Mg7La (space group P4/mmm), Mg_i^{0} center, in-plane strain: +2% biaxial, plane: (001), cell size: 64 atoms, μ_La at the La-rich limit by MACE-MPA-0 (machine-learned potential) => E_f 2.22 eV
CdTl3InAs4Se (space group R3m) by MACE-MPA-0+D3(BJ) (machine-learned potential) => formation energy per atom -0.04 eV per atom
Ag2NiSn (space group Pmn21), (100) surface plane, 9.1 Å slab by vdW-DF-C09 => workfunction 4.54 eV
Sc3Ga5BAl3N12 (space group P31m) by r2SCAN => crystal density 4.540 g/cm3, average nearest-neighbor distance 1.874 Å, a-axis lattice constant 5.518 Å, unit cell dimension c 10.31 Å, mean separation ⟨d⟩ between gallium and its 4 closest neighbors 1.974 Å, mean separation ⟨d⟩ between boron and its 4 closest neighbors 1.666 Å
NaLiPtH4 (space group I-4m2) by PBE => G_H 10.89 GPa, VRH-averaged elastic modulus E 28.81 GPa, maximum zone-centre phonon frequency ω_max of the modelled cell 2060 cm^-1, mixing enthalpy with respect to I4/mmm Na2PtH4 and I4/mmm Li2PtH4 24.98 meV atom⁻¹, ν_H 0.322, longitudinal wave speed c_L in a polycrystal 2.978 km s⁻¹
4H-CdI2 (space group P63mc), Te substituting for I (site 1 of 2), 1 in 16 by PBE+D3(BJ) => a-axis lattice constant 4.218 Å, unit cell dimension c 13.66 Å, mean dopant–neighbour distance over the 3 closest atoms 2.914 Å, change in average atomic volume -0.974 %
MgZnInAl3O8 (space group Cm) by PBE => crystal density 4.558 g/cm3, average nearest-neighbor distance 1.928 Å, a-axis lattice constant 17.14 Å, length of lattice vector b 3.193 Å, unit cell dimension c 5.543 Å, ∠(a, c) of the conventional cell 96.75 deg
α-TiCl3 (space group R-3), atomically thin sheet, N = 2 layers by LDA => cleaving energy 0.25 J/m²
GaAl2P3 (space group P3m1), (11-20) surface plane, 5.8 Å slab by PBE => electron affinity 5.14 eV
MoCrAl (space group I4mm), (110) surface, 8.7 Å film by PBEsol (remark: doubtful) => near-Fermi-level density of states (DOS, window half-width ≈ 0.2 eV) 0.795 states/eV per atom
In2AlP2Sb (space group Imm2), (010) surface plane, 8.6 Å slab by r2SCAN => ionization potential (IP) 4.81 eV
corundum-type Ga2O3, (0001) surface plane, 6.7 Å slab by PBEsol => ionization potential (IP) 7.21 eV
α-V2O5 (space group Pmmn), N substituting for O (1-fold site), 10% N by WC => net spin magnetic moment per cell 1 μB, max. atomic spin moment m_s 0.496 μB
PtPdSi2 (space group Pmn21), (100) surface plane, 5.3 Å slab by PBEsol => surface energy γ 1.65 J/m²
Ti2MoAl (space group Fm-3m), Al_Mo^{0} center, supercell size: 32 atoms by PBEsol => near-Fermi-level density of states (DOS, window half-width ≈ 0.4 eV) 0.631 states/eV per atom
C54 TiGe2 (space group Fddd), (010) surface plane, 10.7 Å slab by r2SCAN => workfunction 4.68 eV
NiSi (space group Pmmn), (010) surface plane, 8.2 Å slab by PW91 => workfunction 4.90 eV [expt.: NiSi (Pnma): work function 4.82 eV]
TiTaGe2Si2 (space group C2) by vdW-DF (remark: doubtful: it includes the strain energy of another functional's geometry) => formation energy per atom -0.13 eV per atom
tetrataenite (NiFe) by MACE-MPA-0 (machine-learned potential) => average volume per atom 11.4 Å3/atom [expt.: volume 11.49 Å³/atom (diffraction)]
LaNiZnSi (space group Cmmm) by MACE-MPA-0 (machine-learned potential) => G_H 41.59 GPa, VRH-averaged elastic modulus E 106.5 GPa
ordered NiGe0.5Si0.5 (space group Pmc21), (010) surface plane, 17.3 Å slab by PBE => workfunction 4.33 eV
o-HfO2 (space group Pca21), P_O center (3-fold site), 1/16 substitution by PBE (remark: doubtful) => substitution energy 7.88 eV
RuPt (space group P-6m2), (11-20) surface plane, 9.6 Å slab by vdW-DF-cx => theoretical E_gap 0.00 eV
chalcopyrite CuInS2 (space group I-42d), (110) surface plane, 3.9 Å slab by PBEsol => electron affinity 3.89 eV [expt.: CuInS2 (chalcopyrite, I-42d): electron affinity 4.04 eV]
Hf6O (space group P-31c) by SevenNet-0 (machine-learned potential) => K_0 87 GPa
Pb3HgSeTe3 (space group Amm2) by PBEsol => average volume per atom 31.8 Å3/atom
Sr (space group Fm-3m), (001) surface plane, 12.0 Å slab by HSE06 (remark: doubtful: the k-mesh, or the interpolation on it, may be too coarse) => workfunction 2.56 eV [expt.: Sr (fcc, Fm-3m): work function 2.6 eV]
ordered MgSn0.5Ge0.5O3 (space group R3), Sb_Ge center, 1/4 substitution by PBE => a-axis lattice constant 5.239 Å, unit cell dimension c 14.12 Å, mean dopant–neighbour distance over the 6 closest atoms 2.108 Å, change in average atomic volume 3.006 %
ZrSe2 (space group P63/mmc), atomically thin sheet, 1-layer by PBE+D3(BJ) => formation energy per atom -1.09 eV per atom
HfTi3O8 (space group Amm2) by PBEsol (remark: doubtful) => ε(0) 37.3
ordered Ge0.75Si0.25 (space group P3m1), Si_Ge^{0} center (site 6 of 6), Si-rich case, periodic cell with 32 atoms by MACE-MPA-0 (machine-learned potential) => E_f 0.06 eV
ordered Mg0.75Cd0.25 (space group Pm-3m), (111) surface plane, 12.7 Å slab by PBEsol => average nearest-neighbor distance 3.103 Å, height difference between the highest and lowest nuclei in the film 10.32 Å, minimum interatomic distance 3.087 Å